Simulation summary

Crystal  Symmetry  Case  Theory  Result  observed
LiMgPtSb  F-43m  -  r²SCAN  crystal density 8.50 g/cc; energy above the convex hull of competing phases 132 meV per atom; E<sub>coh</sub> 3.54 eV atom⁻¹; density of states at the Fermi energy 0.08 per eV per atom  -
Pb<sub>3</sub>MgNb<sub>2</sub>O<sub>9</sub>  C2/m  -  HSE06  calculated energy band gap 3.31 eV  Pb3MgNb2O9 (alloy, Pm-3m): band gap = 3.41 eV (spectroscopic ellipsometry)
KGaGe  P6<sub>3</sub>/mmc  wavelength: 633, thickness: 10  PBE  total solar absorptance of a smooth, flat surface 59 %; daylight transmittance at a film thickness of 10 nm 40 %; width of the photon-energy range with indefinite permittivity 0.67 eV; polarization-dependent reflectance difference (633 nm) 18 points  -
MoCu<sub>2</sub>Ga<sub>4</sub>  I4/mmm  -  anisotropic Eliashberg theory in PBEsol  superconducting transition temperature from anisotropic Eliashberg theory 0.2 K  -
LiAgTe  F-43m  -  r2SCAN+rVV10  calculated energy band gap 1.19 eV  -
Na<sub>5</sub>Mg<sub>2</sub>Sb<sub>6</sub>  P4mm  NM calculation  r²SCAN  calculated energy band gap 0.00 eV  -
LiBe<sub>3</sub>GaS<sub>5</sub>  P1  -  HSE06  calculated energy band gap 4.18 eV  -
CaTaO2N  Cmc21  -  r²SCAN  crystal density 7.40 g/cc; energy above the convex hull of competing phases 64 meV per atom; E<sub>coh</sub> 6.71 eV atom⁻¹  -
Li<sub>3</sub>FeF<sub>6</sub>  Fm-3m  -  r2SCAN+U  E<sub>form</sub> -2.76 eV atom⁻¹  -
K4Sn23  I-43m  no spin  r2SCAN+rVV10  E<sub>form</sub> -0.11 eV atom⁻¹  -
BaPdP  P6<sub>3</sub>/mmc  -  r2SCAN, for the best-conducting or the mean polarisation  ħω_p of the lowest plasmon (most conductive polarisation or polarisation average) 3.01 eV  -
TaNb<sub>2</sub>N<sub>5</sub>  Cmc2<sub>1</sub>  -  r²SCAN  volume 12.8 Å³ per atom  -
BiSbTe3  R3m  -  r²SCAN  clamped-ion dielectric permittivity ε(∞) 29.70  -
Rb<sub>2</sub>MgCl<sub>4</sub>  I4/mmm  -  r2SCAN+rVV10  crystal density 2.84 g/cc; energy above the convex hull of competing phases -3 meV per atom; E<sub>coh</sub> 3.56 eV atom⁻¹  -
Cu<sub>3</sub>TeS<sub>3</sub>Br  R3m  -  HSE06  calculated energy band gap 2.03 eV  -
PbPdF6  R-3m  -  r2SCAN+rVV10  magnetization M 0.00 μB per atom  -